{"formula": "GaAlPSb", "sg": "P3m1", "xc": "LAK", "calculated lowest direct band-gap energy E_dir [eV]": 0.875}
{"formula": "tricalcium diantimonide", "sg": "P3̄m1, #164", "xc": "GGA-PBEsol", "ρ_calc [g/cm³]": 3.776, "average distance from each atom to its closest neighbor [angstrom]": 3.148, "length of lattice vector a [angstrom]": 5.228, "c-axis lattice parameter [angstrom]": 6.757, "first-shell ⟨d⟩ at the Ca site [angstrom]": 3.348}
{"formula": "hcp zinc metal", "sg": "P6₃/mmc, #194", "xc": "GGA-PBEsol", "V/N [A^3/atom]": 14.4, "measured": "volume 15.21 Å³/atom (diffraction)"}
{"formula": "cubic perovskite cesium calcium tribromide", "sg": "Pm3̄m, #221", "xc": "GGA-PBE", "V/N [A^3/atom]": 38.4}
{"formula": "CaCuO2", "sg": "P4/mmm", "xc": "SevenNet-l3i5 (machine-learned potential)", "wavenumber of the lowest-lying optical phonon at the Brillouin zone centre (negative if imaginary) [cm⁻¹]": 113.3}
{"formula": "Li₂CP₂", "sg": "I4/mmm, #139", "xc": "WC", "remark": "doubtful", "conduction-band effective mass [mₑ]": 0.34}
{"formula": "LiCu₂Al", "sg": "Fm3̄m, #225", "case": "constrained to the LiAg₂Al lattice", "xc": "PET-OMAD-S (machine-learned potential)", "Voigt–Reuss–Hill shear modulus [GPa]": 22.31, "polycrystalline Young's modulus (Hill) [GPa]": 54.86, "second-order elastic constant C11 [GPa]": 44.63, "second-order elastic constant C12 [GPa]": 28.37, "second-order elastic constant C44 [GPa]": 42.60, "νH": 0.229}
{"formula": "delafossite copper(I) gallium oxide", "sg": "R3̄m, #166", "case": "under uniaxial strain of +3.6% in the [0001] direction", "xc": "HSEsol", "calculated lowest direct band-gap energy E_dir [eV]": 3.421, "measured": "unstrained CuGaO2 (Pna21): band gap 1.47 eV (powder, diffuse reflectance absorption edge)"}
{"formula": "NaTlO₂", "sg": "R3̄m, #166", "case": "under 1.5 GPa pressure", "xc": "GGA-PBEsol", "V/N [A^3/atom]": 13.3}
{"formula": "zinc-blende ZnSe", "sg": "F-43m", "case": "+0.8% biaxial strain in the (001) plane", "xc": "Stillinger-Weber (force field)", "wavenumber of the lowest-lying optical phonon at the Brillouin zone centre (negative if imaginary) [cm⁻¹]": 334.6}
{"formula": "ScGaN₂", "sg": "P3m1, #156", "case": "+1% isotropic strain within the (0001) plane", "xc": "GGA-PBEsol", "remark": "doubtful", "mh* (harmonic average over directions) [mₑ]": 1.408}
{"formula": "TiTaAl₂", "sg": "I4/mmm, #139", "xc": "GGA-PBE", "V/N [A^3/atom]": 16.4}
{"formula": "LaAuSn", "sg": "P6₃mc, #186", "xc": "PET-OMat-S (machine-learned potential)", "formation enthalpy [eV per atom]": -0.88}
{"formula": "Ti₆AlInC₂", "sg": "Fm3̄m, #225", "xc": "PET-MAD-S 1.6 (machine-learned potential)", "bulk modulus K [GPa]": 149}
{"formula": "GaAlO₃", "sg": "R3m, #160", "case": "+0.5% isotropic strain within the (0001) plane", "xc": "LDA", "remark": "doubtful: it relaxed to a cell whose proportions differ from the given one's by over 8%", "V/N [A^3/atom]": 9.6}
{"formula": "rock-salt potassium hydride", "xc": "GGA-PBEsol", "conduction-band effective mass [mₑ]": 0.50}
{"formula": "Al₃P₂Sb", "sg": "Imm2, #44", "case": "constrained to the Al₃P₂As lattice", "xc": "GGA-PBEsol", "average distance from each atom to its closest neighbor [angstrom]": 2.352, "⟨d⟩ from the Sb site to its 4 NNs [angstrom]": 2.567}
{"formula": "AlB2-type magnesium diboride", "xc": "GGA-PBE", "V/N [A^3/atom]": 9.6, "measured": "volume 9.68 Å³/atom (diffraction)"}
{"formula": "hexagonal WC", "sg": "P-6m2", "xc": "GGA-PBEsol", "ρ0 × λ (∥ c) [10⁻¹⁶ Ω m²]": 27.89}
{"formula": "L12 Pt₃In", "sg": "Pm3̄m, #221", "case": "-1.5% isotropic strain within the (001) plane", "xc": "r²SCAN", "electronic DOS in a window of about ±0.2 eV centered on the Fermi energy [states/eV per atom]": 0.700, "average Fermi velocity [10⁵ m/s]": 4.153, "direction-averaged Drude plasma frequency [eV]": 4.954, "free-carrier plasma energy in the ab plane [eV]": 5.032, "ħω_p,c [eV]": 4.794, "direction-averaged resistivity scaling figure of merit (ρ0λ) [10⁻¹⁶ Ω m²]": 9.574}
{"formula": "TaVMoP3", "sg": "P3m1", "xc": "PET-OMat-S (machine-learned potential)", "remark": "without LO-TO splitting", "highest phonon wavenumber at q = 0 (without LO–TO splitting) [cm⁻¹]": 422}
{"formula": "SrCaO₂", "sg": "P4/mmm, #123", "xc": "PET-OMat-S (machine-learned potential)", "ΔE_mix vs. Fm3̄m SrO and Fm3̄m CaO [meV/atom]": 48.31}
{"formula": "dizirconium silicide", "sg": "I4/mcm, #140", "xc": "GGA-PBEsol", "electronic DOS in a window of about ±0.2 eV centered on the Fermi energy [states/eV per atom]": 0.506, "direction-averaged Drude plasma frequency [eV]": 3.537, "free-carrier plasma energy in the ab plane [eV]": 2.857, "ħω_p,c [eV]": 4.604, "direction-averaged resistivity scaling figure of merit (ρ0λ) [10⁻¹⁶ Ω m²]": 18.82, "ρλ perpendicular to the c-axis [10⁻¹⁶ Ω m²]": 26.08}
{"formula": "CuAu-ordered GaAlN₂", "xc": "GGA-PBEsol", "S-wave velocity of the polycrystalline material [km s⁻¹]": 4.861, "Debye temperature from elastic constants [K]": 725.0}
{"formula": "B2 MgLa", "sg": "Pm-3m", "case": "+1% uniaxial strain along [001]", "xc": "GGA-PBE", "electronic DOS in a window of about ±0.2 eV centered on the Fermi energy [states/eV per atom]": 0.992, "average Fermi velocity [10⁵ m/s]": 3.648, "energy relative to the unstrained structure [meV/atom]": 0.393, "uniaxial normal stress (compression negative) [GPa]": 0.316}
{"formula": "B2NP", "sg": "P-4m2", "case": "-1.5% biaxial strain in the (001) plane", "xc": "GFN1-xTB (tight binding)", "mh* (harmonic average over directions) [mₑ]": 0.431, "energy relative to the unstrained structure [meV/atom]": 6.380, "mean in-plane stress σ∥ (positive = tensile) [GPa]": -7.966}
{"formula": "T2-MgAl2C2", "sg": "P-3m1", "case": "-0.8% biaxial strain in the (11-20) plane", "xc": "GGA-PBEsol", "mh* (harmonic average over directions) [mₑ]": 0.611, "Voigt–Reuss–Hill shear modulus [GPa]": 99.49, "polycrystalline Young's modulus (Hill) [GPa]": 243.0, "energy relative to the unstrained structure [meV/atom]": 1.494, "mean in-plane stress σ∥ (positive = tensile) [GPa]": -2.477}
{"formula": "ScInN₂", "sg": "P4̄m2, #115", "xc": "GGA-PBEsol", "n_avg (long-wavelength limit, mean over directions)": 2.621}
{"formula": "metallic silver", "case": "under 6 GPa pressure", "xc": "GGA-PBEsol", "average Fermi velocity [10⁵ m/s]": 14.33, "Voigt–Reuss–Hill shear modulus [GPa]": 43.91, "polycrystalline Young's modulus (Hill) [GPa]": 120.3, "second-order elastic constant C11 [GPa]": 184.4, "second-order elastic constant C12 [GPa]": 138.9, "second-order elastic constant C44 [GPa]": 68.08, "measured": "Ag (Fm-3m) at ambient pressure: C44 43.7 GPa (single crystal, 293 K, isothermal); Ag (fcc, Fm-3m) at ambient pressure: shear modulus 30.3 GPa, Young's modulus 76 GPa (293 K), C11 120 GPa (single crystal, 298 K), C12 90 GPa (single crystal)"}
{"formula": "RuZr₃N₄", "sg": "I4/mmm, #139", "xc": "r²SCAN", "V/N [A^3/atom]": 11.6}
{"formula": "NbIrCo₂", "sg": "P4/mmm, #123", "xc": "GGA-PBEsol", "electronic DOS in a window of about ±0.2 eV centered on the Fermi energy [states/eV per atom]": 0.824, "average Fermi velocity [10⁵ m/s]": 3.210, "Voigt–Reuss–Hill shear modulus [GPa]": 160.3, "polycrystalline Young's modulus (Hill) [GPa]": 405.8, "second-order elastic constant C11 [GPa]": 448.1, "second-order elastic constant C12 [GPa]": 240.1}
{"formula": "HfTiC2", "sg": "P4/mmm", "xc": "GGA-PBEsol", "formation enthalpy [eV per atom]": -0.90}